Computed values

magnesium monosulfide (MgS) in F-43m
functional: DFT (PBE)
V/N: 23.1 Å³/atom
expt.: MgS (Fm-3m): volume = 17.61 Å³/atom (diffraction)

AlIn2GaO6 in R3
functional: DFT (PBE)
orientationally averaged effective hole mass (harmonic average): 1.935 m_e

K2BiSbF12 in Cmmm, +3% strain along the [100] axis, no transverse cell relaxation
functional: PET-OMAD-S (machine-learned potential)
strain energy: 1.304 meV atom⁻¹
uniaxial stress σ (positive in tension): 0.755 GPa

HgZnS2 in R3m
functional: PET-OMAD-S (machine-learned potential)
lowest optical phonon frequency at Γ (imaginary shown as negative): 39.68 cm⁻¹

CdPbTe2 in P3m1
functional: SevenNet-l3i5 (machine-learned potential)
heat of formation: -0.35 eV atom⁻¹

PtPdNi2Si2Ge2 in Pm
functional: DFT (LDA)
remark: doubtful: it includes the strain energy of another functional's geometry
heat of formation: -0.53 eV atom⁻¹

barium calcium tungsten oxide (Ba2CaWO6) in I4/m
functional: DFT (PBEsol)
average electron effective mass: 0.81 m_e

PdAg3 in Cmmm
functional: PET-OMat-S (machine-learned potential)
remark: without LO-TO splitting
highest phonon wavenumber at q = 0 (without LO–TO splitting): 178 cm⁻¹